## tetragonal Ir2 Li1 Zr1 (space group P4/mmm)
vdW-DF3-opt1 results
ΔEf: -0.6 eV/atom

## tetragonal Al2 Ga1 P2 Sb1 (space group I-4m2), under biaxial strain of +2% in the (001) plane
MS2 results
atomic volume: 24 Å3/atom

## rhombohedral C2 Ta1 V2 (space group R-3m)
DFT-r2SCAN results
remark: without LO-TO splitting
highest phonon wavenumber at q = 0 (without LO–TO splitting): 637 cm⁻¹

## monoclinic Al2 As2 Cs2 S1 (space group C2/m), pressure: 6 GPa
DFT-HSE06 results
minimum optical phonon frequency ω_min at the Γ point (imaginary modes negative): 60.29 cm⁻¹

## monoclinic Cd1 Hg1 S8 Sb4 (space group C2/m)
BEEF-vdW results
ΔEf: -0.3 eV/atom

## BiNO2F6 (space group Cmmm), at 3 GPa
HSE06+D3 results
atomic volume: 13 Å3/atom

## orthorhombic Ga2 In4 P3 Sb3 (space group Pmm2)
PET-MAD-S 1.6 (machine-learned potential) results
atomic volume: 28 Å3/atom

## BaMgAsCl (space group P4/nmm)
vdW-DF-cx results
me*: 0.33 m_0

## CdI2-type vanadium diiodide (space group P-3m1)
DFT (LDA) results
remark: without LO-TO splitting
highest phonon wavenumber at q = 0 (without LO–TO splitting): 206 cm⁻¹

## monoclinic Cu1 Hg2 In1 S4 (space group Cm), lattice parameters set to CuHg2InSe4 values
DFT-r2SCAN results
remark: doubtful: this method may have relaxed the cell to another structure than the given one
minimum optical phonon frequency ω_min at the Γ point (imaginary modes negative): 25.21 cm⁻¹

## Ca5VO6 (space group C2/m), +1% uniaxial strain along [010]
MACE-MPA-0 (machine-learned potential) results
remark: not the ground state
strain energy: 0.752 meV atom⁻¹
uniaxial normal stress (compression negative): 1.784 GPa

## h-TiAl2
DFT-r2SCAN results
unit-cell parameter a: 3.914 Å
unit cell dimension b: 12.08 Å
lattice parameter c: 3.990 Å
crystallographic density Dx: 3.587 g cm⁻³
average nearest-neighbour interatomic distance: 2.720 Å
shortest bond length from Al to its first coordination sphere: 2.708 Å
experiment: a = 3.959, b = 12.094 Å (diffraction, on the paper's own axes); TiAl2 (I41/amd): density = 3.512 g/cm³ (X-ray density)

## Hg2SeTe (space group Pmmn)
DFT-r2SCAN results
remark: doubtful
average DOS within approximately ±0.2 eV of the Fermi level: 0.474 states/eV per atom

## hexagonal lithium antimonide (space group P63/mmc)
DFT-HSE06 results
calculated band gap: 0.9 eV
experiment: band gap = 1.0 eV (hexagonal, n-type)

## HgSbAs (space group R3m)
PBEsol+D3 results
calculated band gap: 0.0 eV

## trigonal Mo1 V1 Zr1 (space group P3m1)
DFT-PBEsol results
atomic volume: 16 Å3/atom

## Ba2OsBiO6 (space group R-3), +0.75% uniaxial strain along [1-100]
DFT-HSE06 results
remark: not the ground state
net magnetization: 0.3 μ_B/atom

## CaNiZn (space group Imma)
PET-OMat-S (machine-learned potential) results
K0: 65 GPa

## chalcopyrite BeSiN2 (space group I-42d)
DFT (LDA) results
calculated lowest direct bandgap: 3.484 eV

## monoclinic As1 Ga1 In3 P3 (space group Pm), under biaxial strain of -0.75% in the (001) plane
SCAN results
calculated lowest direct bandgap: 0.742 eV

## ZnAlAsS (space group R3m)
DFT-PBEsol results
K0: 73 GPa

## hexagonal Bi1 Sb1 Sc2 (space group P63/mmc), +1.5% equibiaxial strain in (0001), other strain components zero
BEEF-vdW results
average DOS within approximately ±0.2 eV of the Fermi level: 0.232 states/eV per atom
strain energy: 4.527 meV atom⁻¹
mean in-plane stress σ∥ (positive = tensile): 1.773 GPa

## rhombohedral C3 Mo2 Ta2 (space group R3m)
DFT-PBEsol results
atomic volume: 12 Å3/atom

## CsZn4P3 (space group R-3m)
PBEsol+U results
calculated band gap: 0.4 eV

## orthorhombic Cd1 Se3 Sr2 (space group Immm)
DFT-HSE06 results
calculated band gap: 2.3 eV

## orthorhombic La3 N1 Sn1 (space group Imm2)
MACE-MPA-0 (machine-learned potential) results
shear modulus (VRH average): 16.51 GPa
Hill Young's modulus EH: 43.60 GPa
Hill-averaged Poisson ratio: 0.320
isotropic aggregate VP: 3.117 km s⁻¹
shear sound speed (polycrystalline): 1.604 km s⁻¹
Debye characteristic temperature from elastic data: 175.2 K

## D019 Fe3Sn (space group P63/mmc)
DFT-r2SCAN results
unit-cell parameter a: 5.484 Å
lattice parameter c: 4.353 Å
crystallographic density Dx: 8.384 g cm⁻³
average nearest-neighbour interatomic distance: 2.545 Å
maximum first-shell Fe–neighbour separation r_max: 3.007 Å
experiment: a = 5.44, c = 4.36 Å (D0_19, oxygen-stabilised phase)

## BiSb3O8 (space group C2), +1% biaxial strain in the (001) plane
r²SCAN+D4 results
orientationally averaged electronic relative permittivity εr,∞: 4.897
mean long-wavelength refractive index: 2.213

## Ti3Pt (space group Pm-3n)
mBEEF results
atomic volume: 16 Å3/atom
experiment: volume = 15.91 Å³/atom (diffraction)

## CaF2-type cobalt disilicide, under biaxial strain of +3% in the (110) plane
r²SCAN+rVV10 results
average DOS within approximately ±0.2 eV of the Fermi level: 0.342 states/eV per atom
mean Fermi velocity ⟨vF⟩: 7.328 10⁵ m/s
unscreened plasma energy averaged over polarisation directions: 6.328 eV
ρ0λ averaged over transport directions: 9.598 10⁻¹⁶ Ω m²
strain energy: 20.51 meV atom⁻¹
mean in-plane stress σ∥ (positive = tensile): 7.803 GPa
experiment: unstrained CoSi2 (Fm-3m): plasma energy = 5.8 eV (optical)

## monoclinic Br6 Rh1 Sc1 (space group C2)
HSE06+D3 results
calculated band gap: 3.0 eV

## ZnGePAs (space group R3m), at 1 GPa
OFR2 results
atomic volume: 21 Å3/atom